First-principles data

SevenNet-0 (machine-learned potential) gives tetragonal Sr4Sn3O10 [#139] an average volume per atom of 14.5 Å3/atom. r2SCAN gives simple cubic barium bismuth oxide (pressure: 2 GPa) a unit-cell edge length a of 4.351 Å, a ρ of 7.947 g/cm3 and a mean nearest-neighbour (NN) spacing of 2.356 Å. Experiment gives BaBiO3 (orthorhombic) at ambient pressure a density of 7.88 g/cm³. HSE06+D3 gives orthorhombic carbon bisulfide (CS2) [#60] a calculated direct gap Eg,dir of 4.106 eV and a reciprocal of the direction-averaged inverse hole effective mass of 1.370 m₀. WC gives Sn4C5 [C2/m] an electronic density of states near the Fermi level (within about 0.2 eV) of 0.560 states/eV per atom. MACE-MPA-0 (machine-learned potential) predicts that cubic Ca3RhO6 [#225] (remark: without LO-TO splitting) has a highest Γ-point phonon frequency of 770 cm⁻¹. r2SCAN gives ScCu2Zn [Pm-3m] an electronic density of states near the Fermi level (within about 0.4 eV) of 0.476 states/eV per atom and an E − E(Fm-3m ordering) of 60.77 meV atom⁻¹. LDA predicts that orthorhombic CuAgNi2Al2 [#38] has a calculated band gap of 0.00 eV. PBEsol gives trigonal CsHgTlCl6 [#149] an elastic stiffness constant C33 of 15.10 GPa, an elastic stiffness constant C44 of 5.63 GPa, an isotropic Poisson ratio (VRH) of 0.374, a polycrystalline longitudinal sound velocity of 2.263 km/s, a vt (polycrystal) of 1.016 km/s and a Debye temperature from elastic constants of 105.0 K. r2SCAN-L gives ferroelectric lithium metatantalate an average volume per atom of 10.5 Å3/atom. When LiTaO3 (R3c) is measured, the volume is 10.56 Å³/atom (diffraction). PET-OMAD-S (machine-learned potential) gives tetragonal Mg4CuGa [#97] a compression modulus of 52 GPa. PBEsol predicts that monoclinic Zr4Co3NiSi4 [#6] has an electronic density of states near the Fermi level (within about 0.4 eV) of 0.705 states/eV per atom. MS-B86bl gives K2CaCl4 [I4/mmm] a reciprocal of the direction-averaged inverse hole effective mass of 2.951 m₀. r2SCAN+SOC predicts that orthorhombic LuZr4In [#65] has an electronic density of states near the Fermi level (within about 0.2 eV) of 1.014 states/eV per atom. r2SCAN gives cubic Au2CoSn [#216] an electronic density of states near the Fermi level (within about 0.2 eV) of 0.293 states/eV per atom, an average vF of 8.299 10⁵ m/s, a spin polarization around the Fermi energy of -21.83 % and a maximum local spin moment of 1.972 μ_B. rev-vdW-DF2 predicts that orthorhombic PbSnSe2 [#38] ([010] axis strained uniaxially by +2%) has an average volume per atom of 28.0 Å3/atom. r2SCAN predicts that monoclinic Ti3Co2PtSi3 [#8] ([001] axis strained uniaxially by +3%) has an average volume per atom of 15.0 Å3/atom. HSE06 gives Y3ScO6 [R-3] (+2.25% biaxial strain in the (10-10) plane, other dimensions held) a mean nearest-neighbour (NN) spacing of 2.182 Å, a minimum first-shell distance around O of 2.131 Å and a largest O–ligand distance in the first coordination shell of 2.395 Å. HSEsol predicts that orthorhombic MgAgHg2Te4 [#40] has a calculated band gap of 0.00 eV. r2SCAN gives rhombohedral LuOH [#166] (remark: without LO-TO splitting) a highest Γ-point phonon frequency of 1202 cm⁻¹. r2SCAN+rVV10 predicts that rhombohedral SbInPAs [#160] (pressure: 2 GPa) has a unit-cell edge length a of 4.027 Å, a c lattice constant of 24.34 Å, a ρ of 4.992 g/cm3, a mean nearest-neighbour (NN) spacing of 2.593 Å, a minimum first-shell distance around In of 2.462 Å and a largest In–ligand distance in the first coordination shell of 2.739 Å. HSE06 predicts that cubic K4Ta3NbO12 [#229] ((111) biaxial strain, ε = +2%) has a calculated band gap of 3.15 eV. PBEsol predicts that BaMgAu [P-62m] (-1.5% uniaxial strain along [11-20]) (remark: doubtful: the cells may differ in a second way, such as a distortion that only some of them made, so their differences needn't come from the stated change) has an electronic density of states near the Fermi level (within about 0.2 eV) of 0.758 states/eV per atom. LDA gives a 2D slab of titanium(IV) telluride (TiTe2) (remark: without LO-TO splitting) a highest Γ-point phonon frequency of 281 cm⁻¹. vdW-DF2 gives Ni2CdZnSe4 [I-42m] an average volume per atom of 24.8 Å3/atom. PBEsol gives 33R-carborundum ((10-10) biaxial strain, ε = -2.4%) a calculated band gap of 1.66 eV. When unstrained SiC (33R, R3m) is measured, the band gap is 3.0 eV (4.2 K). EAM (force field) predicts that cubic TaCo7 [#225] has a compression modulus of 184 GPa. r2SCAN predicts that orthorhombic Zn7Cu [#69] ((010) biaxial strain, ε = -1.5%) (remark: doubtful: the k-mesh, or the interpolation on it, may be too coarse) has an electronic density of states near the Fermi level (within about 0.2 eV) of 0.286 states/eV per atom. PBEsol gives orthorhombic Ba5N4 [#64] (remark: doubtful: the gap is so narrow that the bands may be inverted) an effective mass of electrons of 0.59 m₀. r2SCAN gives orthorhombic V5Rh6Ni [#71] ([100] axis strained uniaxially by -1%) an average volume per atom of 13.1 Å3/atom. r2SCAN predicts that hexagonal TaCrPt6 [#187] has an elastic stiffness constant C33 of 394.0 GPa, an elastic stiffness constant C44 of 65.05 GPa, a maximum local spin moment of 3.360 μ_B, an isotropic Poisson ratio (VRH) of 0.349, a polycrystalline longitudinal sound velocity of 4.433 km/s and a vt (polycrystal) of 2.137 km/s. PBEsol gives Mg3S2Te [P63mc] a compression modulus of 48 GPa. rev-vdW-DF2 predicts that a 2D slab of SnGeBi4Se8 (in-plane εxx = εyy = +1%) has a strain energy of 1.276 meV atom⁻¹ and a mean normal membrane stress (tension positive) of 1.067 N/m.